We ran GFN1-xTB (tight binding) on NbWS2Se2 (P-6m2) (remark: without LO-TO splitting) and found that its top zone-centre optical mode is 433 1/cm.
We ran DFT (r2SCAN) on nickel sulfate (Cmcm) and found that its net magnetic moment μ is 0.0 μB/atom.
When manganese antimonide (P63/mmc) is calculated with DFT-PBEsol, the V/N is 19 Å3/atom. When MnSb (P63/mmc) is measured, the volume is 21.26 Å³/atom (diffraction).
When CuBiF4 (Cmmm) (at a pressure of 8 GPa) is calculated with DFT-PBE (remark: doubtful), the average DOS within approximately ±0.2 eV of the Fermi level is 0.296 states/eV per atom.
When K2HgAs (P63/mmc) (+2% (10-10) biaxial strain) is calculated with DFT-PBE, the average DOS within approximately ±0.2 eV of the Fermi level is 0.470 states/eV per atom.
When Fe2Co3Ni3 (P4mm) is calculated with SCAN (remark: doubtful: it includes the strain energy of another functional's geometry), the E_form is -0.1 eV per atom.
We ran revPBE on an ultrathin sheet of ZrTe2O8 (keeping the ZrMo2O8 lattice) and found that its electron affinity is 6.4 eV.
We ran DFT-PBE on PbSi7C4Ge4 (P3m1) and found that its average DOS within approximately ±0.4 eV of the Fermi level is 0.268 states/eV per atom.
When NbWS4 (Cm) is calculated with PBE+D3(BJ), the V/N is 18 Å3/atom.
When sodium niobate (Amm2) is calculated with HSE06@PBE, the computed electronic band gap is 3.9 eV. Experimentally, NaNbO3 (perovskite, Pbcm) has a band gap of 3.3 eV.
When ordered BaZr0.5Hf0.5O3 (P4/mmm) (keeping the Pb2ZrHfO6 lattice) is calculated with HSEsol, the computed electronic band gap is 4.8 eV.
We ran GFN1-xTB (tight binding) on BN (P63/mmc) and found that its V/N is 9 Å3/atom. When it is measured, the volume is 9.04 Å³/atom (diffraction).
When ordered WS1.5Se0.5 (Cm) (at a pressure of 2 GPa) is calculated with DFT (LDA), the computed electronic band gap is 0.7 eV.
We ran HSE06@PBE on Zn2SSe (P-4m2) (+2% biaxial strain in the (001) plane) and found that its computed lowest direct band-gap energy E_dir is 2.404 eV.
When β-indium monoselenide is calculated with HSEsol, the computed lowest direct band-gap energy E_dir is 1.009 eV. Measurements on it find a band gap of 1.34 eV (as the energy of the lowest free exciton, at 17 K, by optical absorption, on a single crystal).
When AgNaO (P4/mmm) is calculated with DFT-PBEsol, the V/N is 15 Å3/atom. In experiments on AgNaO (I-4m2), the volume is 17.37 Å³/atom (diffraction).